| formula | symmetry | system | functional | remark | result | experiment |
|---|---|---|---|---|---|---|
| Ta3WMo2 | Amm2, No. 38 | under uniaxial strain of -2.25% in the [010] direction | r2SCAN | - | volume 16.6 Å³ per atom | - |
| TiVMn | Imma | - | PBE | - | calculated band gap 0.00 eV | - |
| PbTiO3 | R3m, No. 160 | - | r2SCAN | - | calculated band gap 2.73 eV | - |
| LaIr3Si2 | P6/mmm, No. 191 | -2% (0001) biaxial strain | PBE | - | lattice constant a 5.544 Å; lattice constant c 3.744 Å; density 12.86 g/cm³; mean distance to the nearest neighbour 2.586 Å; shortest distance from La to its first shell of neighbours 3.201 Å; longest distance from La to its first shell of neighbours 3.744 Å | - |
| Lu4Co2Ni11B4 | Cmmm, No. 65 | - | PBE | - | lattice constant a 11.83 Å; lattice constant b 12.06 Å; lattice constant c 3.834 Å | - |
| Pb4Nb2O9 | P-3m1, No. 164 | at 8 GPa | PBE0@PBE | - | calculated band gap 3.52 eV | - |
| RuCo3PtSi10 | Imm2, No. 44 | - | PBEsol | - | energy of formation -0.52 eV per atom | - |
| LiFeP | P4/nmm, No. 129 | under uniaxial strain of +1.5% in the [110] direction | PBEsol | - | lattice constant a 3.687 Å; density 3.925 g/cm³; mean distance to the nearest neighbour 2.339 Å; shortest distance from Fe to its first shell of neighbours 2.202 Å; longest distance from Fe to its first shell of neighbours 2.202 Å; mean transverse strain -0.274 % | unstrained LiFeP (tetragonal Cu2Sb type, P4/nmm): a = 3.694, c = 6.045 Å (powder X-ray diffraction) |
| HfNb3Si4 | Pmm2, No. 25 | - | PBE | - | energy of formation -0.37 eV per atom | - |
| Ni3Fe | Pmmn, No. 59 | shear strain of +4.5% between the [100] and [001] directions | r2SCAN | - | calculated band gap 0.00 eV | - |
| rutile SnO2 | P42/mnm | -0.8% biaxial strain in the (001) plane | r2SCAN | - | calculated smallest direct gap 1.851 eV | unstrained SnO2 (rutile, P42/mnm): band gap 3.8 eV (powder, UV-vis-NIR diffuse reflectance) |
| MoSTe | R3m, No. 160 | biaxially strained by -2.4% in the (0001) plane, cell otherwise fixed | rev-vdW-DF2 | - | lowest optical phonon at the zone centre (negative if imaginary) 160.5 cm⁻¹ | - |
| demicheleite-(I) (BiSI) | - | uniaxial ε_[100] = -4.5%, ε⊥ = 0 | r2SCAN+D3(BJ) | - | mean distance to the nearest neighbour 2.804 Å; shortest distance from S to its first shell of neighbours 2.598 Å; longest distance from S to its first shell of neighbours 2.735 Å | - |
| K2CoO2 | P21/c, No. 14 | - | r2SCAN | - | largest spin moment on one atom 2.420 μB | - |
| LaLuY2O6 | P3m1, No. 156 | - | HSE06@PBE | - | calculated band gap 5.85 eV | - |
| LiCuF2 | P4/mmm, No. 123 | - | PBE | - | density 4.066 g/cm³; mean distance to the nearest neighbour 2.060 Å; lattice constant a 3.279 Å; lattice constant c 4.120 Å; mean distance from the Cu site to its 6 nearest neighbours 2.233 Å | - |
| Zn4SSe2Te | I-4 | +1.5% uniaxial strain along [100] | HSE06@PBE | - | calculated band gap 2.03 eV | - |
| GaAlO3 | Cm, No. 8 | biaxially strained by +3% in the (100) plane, cell otherwise fixed | PBEsol | - | mean distance to the nearest neighbour 1.856 Å; shortest distance from Ga to its first shell of neighbours 1.848 Å; longest distance from Ga to its first shell of neighbours 2.116 Å | - |
| BaMoS4 | I41/a, No. 88 | under uniaxial strain of -1% in the [001] direction | PET-MAD-S 1.6+D3(BJ) (machine-learned potential) | - | volume 27.7 Å³ per atom | - |
| Hf2ZrBC2 | P3m1 | +1% uniaxial strain along [0001] | PET-OMAD-S (machine-learned potential) | - | energy relative to the unstrained cell 1.144 meV/atom; uniaxial stress, positive in tension 2.773 GPa | - |
| Ba2Hf2Bi3Br3 | P-6m2, No. 187 | - | PET-OMat-S (machine-learned potential) | without LO-TO splitting | top optical phonon 169 cm⁻¹ | - |
| ordered Ge1.5Si1.5N4 | C2, No. 5 | +1% (010) biaxial strain | PBE | - | energy relative to the unstrained cell 1.978 meV/atom; mean in-plane stress, positive in tension 3.106 GPa | - |
| MgZnO2 | P-4m2 | - | PBE | - | lattice constant a 3.284 Å; lattice constant c 4.551 Å; density 4.117 g/cm³; mean distance to the nearest neighbour 1.991 Å; shortest distance from Zn to another atom 2.011 Å | - |
| CrPtS4 | P2/m, No. 10 | +3% (100) biaxial strain | HSE06 | - | net moment 0.47 μB per atom | - |
| TiO2 | P3121, No. 152 | under uniaxial strain of -0.8% in the [1-100] direction | GFN1-xTB (tight binding) | - | energy relative to the unstrained cell 0.156 meV/atom; uniaxial stress, positive in tension -0.368 GPa | - |
| BaV3O8 | P21/m, No. 11 | - | r2SCAN | - | net moment 0.08 μB per atom | - |
| CoPtCu6 | P-6m2, No. 187 | -0.75% (0001) biaxial strain | PBE | - | strain normal to the (0001) plane 0.574 % | - |
| Zr2CN | P4/mmm | - | r2SCAN | - | volume 12.6 Å³ per atom | - |
| ordered Pt2Ge0.25Si0.75 | P2/m, No. 10 | - | rSCAN | - | density of states within about 0.4 eV of the Fermi level 0.245 states/eV per atom | - |
| ZrVN2 | P4/mmm | - | PBEsol | - | density of states within about 0.2 eV of the Fermi level 0.734 states/eV per atom; mean Fermi velocity 4.219 10⁵ m/s; spin polarisation near the Fermi level 33.76 %; largest spin moment on one atom 0.723 μB | - |
| Ni5Te8 | P-3m1, No. 164 | +1.6% (11-20) biaxial strain | PBE | - | lattice constant a 7.920 Å; lattice constant c 5.423 Å; density 7.514 g/cm³; mean distance to the nearest neighbour 2.618 Å; shortest distance from Te to its first shell of neighbours 2.607 Å; longest distance from Te to its first shell of neighbours 2.684 Å | - |
| TiVC2 | R-3m, No. 166 | +1% (11-20) biaxial strain | vdW-DF | - | density of states within about 0.2 eV of the Fermi level 0.439 states/eV per atom; mean Fermi velocity 3.912 10⁵ m/s | - |